Fe3Co [P4/mmm] by DFT (PBE) → atomic volume 11.5 Å³/atom
Cs3Co2Cl9 [P-3m1] by r2SCAN+U+rVV10 → atomic volume 26.6 Å³/atom
CoO2 [I-42d] by r2SCAN meta-GGA → atomic volume 18.8 Å³/atom; vs expt.: CoO2 (Cm): volume = 10.12 Å³/atom (diffraction)
WOBr4 [I4] by DFT (PBE) → atomic volume 33.1 Å³/atom